Calculated properties

r2SCAN+rVV10 predicts that AgGeAs in C2 has a volume per atom of 21.4 A^3/atom.
r2SCAN+U gives gadolinium copper oxide (Gd$_{3}$CuO$_{6}$) in R-3 a volume per atom of 13.9 A^3/atom.
hybrid DFT (HSE06) gives CdAg$_{2}$GeS$_{4}$ in Pmn2$_{1}$ a volume per atom of 23.3 A^3/atom.
DFT (r2SCAN) gives potassium cadmium antimonide (KCdSb) in P4/nmm a volume per atom of 32.2 A^3/atom.
r2SCAN+rVV10 gives In$_{4}$P$_{6}$S$_{18}$ in P2$_{1}$/c a volume per atom of 22.5 A^3/atom. In experiments on In4P6S18 (P21/c), the volume is 22.39 Å³/atom (diffraction).
r2SCAN+rVV10 predicts that potassium gallium telluride (KGaTe$_{2}$) in I-42d has a volume per atom of 35.1 A^3/atom.
optB86b-vdW gives alpha-TiNBr in Pmmn a volume per atom of 18.3 A^3/atom. Experiment gives it a volume of 18.26 Å³/atom (diffraction).
r2SCAN+U gives Fe11O12 in P-1 a volume per atom of 10.3 A^3/atom.
DFT (r2SCAN) gives Ca3MoO6 in P21/c a volume per atom of 12.8 A^3/atom.
r2SCAN+rVV10 gives scandium hafnium oxide (Sc$_{3}$HfO) in P4/mmm a volume per atom of 18.5 A^3/atom.
r2SCAN+rVV10 gives Sr2ZnS3 in Pnma a volume per atom of 23.3 A^3/atom.
r2SCAN+rVV10 predicts that RhPSe in P2$_{1}$3 has a volume per atom of 16.3 A^3/atom.
DFT (r2SCAN) gives manganese nickel phosphide (Mn$_{3}$NiP$_{2}$) in P-62m a volume per atom of 12.3 A^3/atom.
DFT (r2SCAN) gives the Nb-W compound Nb$_{5}$W$_{3}$ in R-3m a volume per atom of 17.1 A^3/atom.
DFT (r2SCAN) gives ordered Hf$_{0.75}$Zr$_{0.25}$ in P6$_{3}$/mmc a volume per atom of 22.6 A^3/atom.
DFT (r2SCAN) predicts that the La-Ni-Ga compound La$_{3}$NiGa in Pmc2$_{1}$ has a volume per atom of 27.1 A^3/atom.